1. Ta2VSi6 in #21: DFT (PBE) volume 14.2 Å³ per atom
2. ordered Hg0.5Zn0.5Se in #156, -1.2% [1-100] uniaxial strain: DFT (PBEsol) volume 25.4 Å³ per atom
3. YZrS2 in R-3m: SevenNet-0 (machine-learned potential) volume 19.5 Å³ per atom
4. NbW2Si6 in Fmmm, -1% uniaxial strain along [001]: DFT (PBEsol) volume 13.6 Å³ per atom
5. sodium chloride (NaCl), P = 2 GPa: DFT (r2SCAN) volume 20.5 Å³ per atom; vs experiment: NaCl (Fm-3m) at ambient pressure: volume = 22.43 Å³/atom (298 K, diffraction)
6. W7Mo in P-4m2, +1% uniaxial strain along [110]: DFT (r2SCAN) volume 16.2 Å³ per atom
7. zinc-blende beryllium sulfide: PBEsol+D3(BJ)-ATM volume 13.8 Å³ per atom
8. RuSi2 in Fm-3m: DFT (PBEsol) volume 14.9 Å³ per atom
9. titanium monoselenide (TiSe) in #194, biaxial ε_∥ = +1.2%, (0001) plane: r²SCAN+rVV10 volume 17.2 Å³ per atom; vs experiment: unstrained TiSe (P63/mmc): volume = 17.06 Å³/atom (diffraction)
10. cubic potassium hexachlorotellurate in #225, P = 1 GPa: DFT (LDA) volume 25.3 Å³ per atom; vs experiment: K2TeCl6 (Fm-3m) at ambient pressure: volume = 28.96 Å³/atom (diffraction)
11. ordered Cd0.5Mg0.5S in #160, biaxial ε_∥ = +1.5%, (0001) plane: AM05 volume 24.7 Å³ per atom
12. SrCu4As2 in #166, biaxial ε_∥ = -3%, (0001) plane: DFT (PBEsol) volume 15.9 Å³ per atom; vs experiment: unstrained SrCu4As2 (R-3m): volume = 17.08 Å³/atom (diffraction)